Computed values

FeO₃Ti [No. 9] by r2SCAN+U (remark: without LO-TO splitting) => highest optical phonon frequency at Γ 757 cm⁻¹; vs measured: FeO3Ti (ilmenite, R-3): highest zone-centre phonon = 681.7 cm⁻¹ (300 K, Raman spectroscopy)
BiHHf [No. 187] by optB86b-vdW => mass per unit volume 12.78 g/cm³, ΔE vs. competing phases 30 meV per atom